DFT results

We ran WC on cubic Ba$_2$TiTaO$_6$ (space group Fm$\bar{3}$m, No. 225) and found that its calculated energy band gap is 0.00 eV.
We ran BEEF-vdW on hexagonal Mn$_2$Ge (space group P6$_3$/mmc, No. 194) (alternating spin-up and spin-down (11$\bar{2}$0) planes) and found that its calculated energy band gap is 0.00 eV.
We ran SevenNet-l3i5+D3(BJ) (machine-learned potential) on AuFeIBr3 (space group P1) (remark: doubtful: it relaxed to a cell whose proportions differ from the given one's by over 8%) and found that its θ$_D$ from the mean sound velocity is 99.92 K.
We ran r2SCAN-L on rhombohedral ZnAl$_2$Se$_4$ (space group R$\bar{3}$m, No. 166) (+1% equibiaxial strain in (0001)) and found that its calculated lowest direct bandgap is 1.454 eV. As measured, ZnAl2Se4 (I-4) has a band gap of 3.52 eV (at 13 K, by optical spectroscopy, on a single crystal).